Simulation summary

HSE06 hybrid DFT predicts that tetragonal CaIr2SiPb (I4mm) has a theoretical bandgap energy of 0.00 eV.
HISS gives orthorhombic silver cadmium gallium selenide (AgCd2GaSe4) (Pmn2_1) (at the lattice parameters of AgCd2GaS4) a theoretical bandgap energy of 2.35 eV. Measurements on unstrained AgCd2GaSe4 (Pmn21) find a band gap of 1.7 eV (293 K, optical absorption edge).
HISS gives InGaAs2O8 (Immm) a theoretical bandgap energy of 3.84 eV.
DFT-LDA predicts that rhombohedral Ba2AgCu intermetallic (R3m) (biaxial ε_∥ = -3%, (11-20) plane) has a theoretical bandgap energy of 0.00 eV.
DFT-LDA gives orthorhombic CoNiCuSn intermetallic (Pmmm) a theoretical bandgap energy of 0.00 eV.
HSE06 hybrid DFT predicts that monoclinic Cs5K3S2Se2 (Cm) (ε_[100] = -1.2%, uniaxial) has a theoretical bandgap energy of 2.78 eV.
B3PW91 predicts that orthorhombic ordered SrS0.25Se0.75 (Cmmm) (at the lattice parameters of Ba4SSe3) has a theoretical bandgap energy of 3.57 eV.
DSH predicts that GaSc2In3N6 (P3m1) has a theoretical bandgap energy of 2.57 eV.
HISS gives rhombohedral ordered GaP0.6Sb0.4 (R3m) a theoretical bandgap energy of 0.65 eV.
HSE06 hybrid DFT predicts that La2Pb2SO3Cl2 (Pm) has a theoretical bandgap energy of 3.62 eV.
HSE06 hybrid DFT gives trigonal Pb4S3Se3Te2 (P3m1) a theoretical bandgap energy of 0.00 eV.
GGA-PBEsol gives Mg2Zn3Te5 (I-4m2) (-0.75% uniaxial strain along [110]) a theoretical bandgap energy of 1.47 eV.
HSE06 hybrid DFT predicts that tetragonal indium vanadate (I4_1/amd) has a theoretical bandgap energy of 4.24 eV.
GLLB-SC predicts that KInCl3 (R3) (+1% biaxial strain in the (0001) plane, other dimensions held) has a theoretical bandgap energy of 3.62 eV.
M05 gives CaGa2O4 (P21/m) a theoretical bandgap energy of 6.04 eV.
rSCAN gives orthorhombic Ru2PtNi intermetallic (Pmm2) a theoretical bandgap energy of 0.00 eV.
SCAN+rVV10 gives hexagonal ZrAuGa intermetallic (P6_3/mmc) a theoretical bandgap energy of 0.00 eV.
MN15 gives MgZnGeO4 (Imma) a theoretical bandgap energy of 6.27 eV.
r2SCAN+SOC gives rhombohedral LAO (+1.5% [1-100]/[11-20] shear strain) a theoretical bandgap energy of 4.19 eV. In experiments on unstrained LaAlO3 (perovskite, R-3c), the band gap is 5.6 eV.
HSE06 hybrid DFT gives trigonal chromium nitride (Cr6N) (P-31m) (at the lattice parameters of Cr6O) a theoretical bandgap energy of 0.00 eV.
HSE06 hybrid DFT gives hexagonal LiCaBi intermetallic (P6_3mc) a theoretical bandgap energy of 1.37 eV.
rev-vdW-DF2 predicts that rhombohedral CdHgSTe (R3m) (ε_biax = -3.6% in the (10-10) plane, all other strains zero) has a theoretical bandgap energy of 0.00 eV.
r2SCAN meta-GGA gives orthorhombic sodium zinc oxide (Na2ZnO2) (Ibam) a theoretical bandgap energy of 2.01 eV.
DFT-LDA gives ZnGa2GeN4 (I-42m) a theoretical bandgap energy of 1.79 eV. As measured, ZnGa2GeN4 (alloy, P63mc) has a band gap of 3.02 eV.
r2SCAN meta-GGA gives A15 V3Pt a theoretical bandgap energy of 0.00 eV. Experiment gives it a band gap of 0 eV (A15, a metal, no gap).
AM05 predicts that CrMo3Ru2 (R-3m) has a theoretical bandgap energy of 0.00 eV.
HSE06 hybrid DFT gives cubic magnesium aluminum tantalum oxide (Mg2AlTaO6) (Fm-3m) a theoretical bandgap energy of 3.13 eV.
HLE17 predicts that orthorhombic ordered Cs0.25K0.75Cl (Cmmm) has a theoretical bandgap energy of 6.57 eV.
HSEsol predicts that monoclinic rubidium telluride (Rb2Te5) (C2/m) (at the lattice parameters of Cs2Te5) has a theoretical bandgap energy of 1.03 eV.
r2SCANh gives Sr2CdO3 (I4/mmm) a theoretical bandgap energy of 2.70 eV.
PBEsol+U+SOC predicts that thortveitite-type cobalt pyroarsenate (at 15 GPa) (remark: doubtful: the result may owe much to the strain of another method's geometry) has a theoretical bandgap energy of 2.33 eV.
HSE06 hybrid DFT predicts that YTlSe2 (P63/mmc) (+2% biaxial strain in the (0001) plane, other dimensions held) has a theoretical bandgap energy of 1.85 eV.